Calculated properties

AlB2 (aluminum diboride) (space group P6/mmm) by RPA on RPBE's orbitals, for r2SCAN+rVV10's lowest face => E_surf (RPA) 1.18 J/m2
Li4P2Sr (space group R-3m) by r2SCAN+rVV10 => crystallographic density D_x 2.38 g/cc, energy relative to competing phases -13 meV per atom, cohesive energy E_c 3.18 eV per atom
AlInTe4Zn (space group I-4) by r2SCAN+rVV10 => heat of formation -0.5 eV per atom
MgS3Zn2 (space group Fdd2), (010)-oriented surface by r2SCAN+rVV10 => surface energy σ 0.7 J/m2
perovskite O3RuY by DFT-HSE06 => calculated band-gap energy 1.8 eV; vs measured: band gap = 0.07 eV (temperature dependence of resistivity)
TlTaO3 (space group C2/m) by DFT-r2SCAN => STH level depth 1.18 eV, hole self-trapping energy 0.39 eV
A-site-ordered perovskite Cu3LaO12Ru4 by DFT-PBEsol => shear modulus G 83 GPa, elastic modulus (E) 222 GPa
Co21Ga2B6 (space group Fm-3m) by DFT-r2SCAN => net spin moment 0.9 Bohr magnetons per atom
Al24In7P32Sc (space group P-43m) by r2SCANh => heat of formation -0.7 eV per atom
AgMn31N32 (space group I4/mmm) by DFT-r2SCAN => maximum local magnetic moment 3.45 Bohr magnetons, magnetic polarization J 0.10 T, Fermi-level spin polarization magnitude 2 %, energy of the lowest non-ferromagnetic order relative to the ferromagnetic state -116 meV per magnetic atom
Cr7N16Re (space group P-6m2) by DFT-HSE06 => calculated band-gap energy 0.4 eV
LaGaSn (space group P3m1), (11-20) surface by r2SCAN+rVV10 => E_vac − E_F 4.0 eV
wurtzite aluminum nitride (space group P63mc), Al-site Mg (MgAl) by the study of a defect (r2SCAN, against HSE06's band edges, with one trapped carrier's self-interaction removed) => E_f(defect) at E_F = (E_V + E_C)/2 for the most favorable chemical potentials 0.45 eV
Se4SiZn2 (space group I-42m) by DFT-r2SCAN => crystallographic density D_x 4.70 g/cc, energy relative to competing phases 10 meV per atom, cohesive energy E_c 3.23 eV per atom
Mg7O64SnZn56 (space group Cm) by DFT-r2SCAN => heat of formation -1.8 eV per atom
Zr2Te (space group P63/mmc) by DFT-r2SCAN => mean atomic volume 25 Å^3/atom
CuK2Se4V (space group Fddd), (012)-oriented surface by DFT-r2SCAN => surface energy σ 0.2 J/m2
Ba4O12PtTi3 (space group P3m1) by DFT-r2SCAN => crystallographic density D_x 6.72 g/cc, energy relative to competing phases 3 meV per atom, cohesive energy E_c 6.09 eV per atom
GeO5Sr3 (space group I4cm) by PBEsol ΔSCF, scaled to measurement => estimated E_abs (Ce³⁺, lowest 4f→5d) 2.85 eV
In11GaW12O48 (space group Cmmm) by r2SCAN+U => bulk elastic modulus 216 GPa
orthorhombic potassium aluminate, Al-site Zn (ZnAl) by r2SCAN, against HSE06's band edges => E_A − E_V 2.06 eV, ionisation energy of the defect's deepest level with respect to the closer band edge 2.06 eV, peak emission energy E_em of the defect 2.87 eV, classical energy barrier to non-radiative capture at the defect 2.22 eV
AgO2Pt (space group P2/m) by DFT-HSE06 => calculated band-gap energy 1.7 eV
RbTiWO5F (space group Ima2) by DFT-HSE06 => calculated band-gap energy 4.4 eV
La2Pd9Ti (space group P4/mmm), (113)-oriented surface by DFT-r2SCAN => surface energy σ 1.3 J/m2
Ga2O7Si2 (space group P21/c) by HSE06 with spin-orbit coupling where it matters, at 300 K => m*_DOS,e (HSE06) 0.40 m_0
MnS24Ti7 (space group P1) by r2SCAN+rVV10 => crystallographic density D_x 3.20 g/cc, energy relative to competing phases 28 meV per atom, cohesive energy E_c 4.54 eV per atom
Cu2MoO4 (space group P-1) by DFT-r2SCAN => crystallographic density D_x 4.83 g/cc, energy relative to competing phases 87 meV per atom, cohesive energy E_c 4.87 eV per atom
wurtz-stannite Cu2HgSe4Si by DFT-HSE06 => calculated lowest direct bandgap 1.05 eV, calculated band-gap energy (incl. SOC) 0.99 eV
Zn2SnGeP4 (space group I-4) by DFT-r2SCAN => crystallographic density D_x 4.36 g/cc, energy relative to competing phases 7 meV per atom, cohesive energy E_c 3.22 eV per atom
AlAuCuInSe4 (space group I-4), (100)-oriented surface by r2SCAN+rVV10 => surface energy σ 0.7 J/m2
stannite CuGaS4Zn2 by r2SCAN+rVV10 => net spin moment 0.0 Bohr magnetons per atom
BiLa12O48Y11 (space group Cm) by DFT-r2SCAN => net spin moment 0.0 Bohr magnetons per atom